Computed values

| Compound | Space group | System | Method | Calculated smallest direct gap [eV] | measured |
|---|---|---|---|---|---|
| AuAlSe2 | R-3m | - | HSE03+SOC | 2.213 | - |
| RuIn3 | P42/mnm | +1% biaxial strain in the (110) plane | HSE03 | 0.871 | - |
| MgSn2S2Se | Immm | with the lattice vectors of MgPb2S2Se | r2SCAN0 | 1.944 | - |
| BaSbO3 | R3 | - | RS-DDH | 4.330 | BaSbO3 (breathing-distorted cubic perovskite, Fm-3m): smallest direct gap = 2.54 eV (powder, 300 K, diffuse reflectance spectroscopy) |
| Ca3PbS4 | P4/mmm | P = 8 GPa | DD-RSH-CAM | 1.448 | - |
| Cd2HgZnSe4 | Cm | +0.8% (001) biaxial strain | TPSS | 0.354 | - |
| GaAl7N8 | Cmmm | - | MS-PBEl | 4.359 | - |
| Li2GaAlO4 | I-4 | - | PBEsol | 4.147 | - |
| Ba2AuSb | Fm-3m | +4.5% (001) biaxial strain | HSE06 | 1.292 | - |
| Mo3Se3S2Te | P1 | with the lattice vectors of Hf3Se3S2Te | LDA | 0.394 | - |
| Cu2InGaTe4 | I-42m | - | r2SCANh | 0.803 | Cu2InGaTe4 (alloy, I-42d): band gap = 1.27 eV (film, optical absorption) |
| Hg3SSe2 | Cmc21 | - | HISS | 0.458 | - |